First-principles data

crystal  space group  system  method  remark  result  experiment
Ba2FePbO6  P4/mmm  -  r²SCAN  -  density of states within about 0.2 eV of the Fermi level 0.071 states/eV per atom; spin polarisation near the Fermi level 51.31 %; largest spin moment on one atom 3.393 μB  -
Pd₄InSn₂Sb  Pmm2  -  HSE  -  elastic Debye temperature 217.5 K  -
Cu₂ZnGeSTe₃  Amm2  -  WC  -  volume 25.2 Å³ per atom  -
In5GaP5As  P3m1  -  PET-OMAD-S (machine-learned potential)  -  formation energy -0.21 eV per atom  -
GePbC₂  P3m1  pressure: 2 GPa  r2SCAN+rVV10  -  volume 14.9 Å³ per atom  -
C6H6N2OSe2  P21  on the lattice of C6H6N2OS2  revTPSS  -  calculated smallest direct gap 1.235 eV  -
LaAg5Se4  C2/m  -  MACE-MPA-0 (machine-learned potential)  -  volume 25.0 Å³ per atom  -
LaYNi₂Ge₄  Amm2  under biaxial strain of +1.5% in the (001) plane  PET-OMAD-S (machine-learned potential)  -  volume 18.3 Å³ per atom  -
β-MoGe2  I4/mmm  -0.8% uniaxial strain along [110]  MACE-MPA-0 (machine-learned potential)  -  volume 15.6 Å³ per atom  unstrained MoGe2 (Pnma): volume 15.65 Å³/atom (diffraction)
BaIn₂O₄  I4/mmm  -  PBEsol+D3(BJ)  -  bulk modulus 119 GPa  -
NaLiRaSnSe₄  I4̄  -  M06-2X  -  extinction coefficient at 589 nm 0.000  -
RuFe₂AlC  P4/mmm  -  HSE  doubtful: it includes the strain energy of another functional's geometry  formation energy -0.03 eV per atom  -
ordered Mo₀.₅W₀.₅B₂  R3̄m  0% unlike-species pairs, R3̄m ordering  r²SCAN  -  density 9.776 g/cm³; mean distance to the nearest neighbour 1.936 Å; lattice constant a 3.013 Å; lattice constant c 41.87 Å  -
Rb₃CoH₆  Fm3̄m  under biaxial strain of -1.2% in the (111) plane  MS2  -  electron effective mass 0.79 electron masses  -
Mo₁₀B₄AsP  I422  +2% [100] uniaxial strain  r²SCAN  -  volume 12.7 Å³ per atom  -
R-Nb₂O₅  C2/m  (010) in-plane biaxial strain of +2%, no out-of-plane cell relaxation  LAK  -  calculated smallest direct gap 3.398 eV  unstrained Nb2O5 (orthorhombic, Pbam): band gap 3.5 eV
Nb₃Au₂  I4/mmm  -3% [001] uniaxial strain  r²SCAN  -  density of states within about 0.2 eV of the Fermi level 0.613 states/eV per atom; energy relative to the unstrained cell 11.05 meV/atom; uniaxial stress, positive in tension -6.697 GPa  -
ordered SrSe₀.₂₅Te₀.₇₅  Cmmm  -  r²SCAN  -  hole mass (harmonic mean over directions) 0.405 m_e; shear modulus (Hill average) 23.95 GPa; Young's modulus (Hill average) 59.10 GPa; Poisson's ratio (Hill average) 0.234; longitudinal speed of sound in a polycrystal 3.839 km/s  -
ordered Zr₀.₅Ti₀.₅Co  P4/mmm  33% unlike-species pairs, P4/mmm ordering  PET-OMat-S (machine-learned potential)  -  energy relative to the Fm-3m order -19.99 meV/atom  -
Ti₂CrMo  P4/mmm  -  MACE-MPA-0 (machine-learned potential)  -  formation energy 0.03 eV per atom  -
Ge₉C  I4̄  -  M06-2X  -  calculated band gap 3.07 eV  -
KRhSe₂  R3̄m  -  PET-OMAD-S (machine-learned potential)  -  shear modulus (Hill average) 26.17 GPa; Young's modulus (Hill average) 67.72 GPa; elastic constant C11 116.8 GPa; elastic constant C12 40.31 GPa; elastic constant C13 37.82 GPa; elastic constant C33 57.91 GPa  -
Zr₂CoNi₃Ge₃  Amm2  (001) in-plane biaxial strain of +2%, no out-of-plane cell relaxation  HSE  -  density of states within about 0.2 eV of the Fermi level 0.437 states/eV per atom; energy relative to the unstrained cell 14.26 meV/atom; mean in-plane stress, positive in tension 7.741 GPa  -
Si₂PN₃  P2₁  -  MACE-MPA-0 (machine-learned potential)  without LO-TO splitting  highest zone-center phonon 569 cm⁻¹  -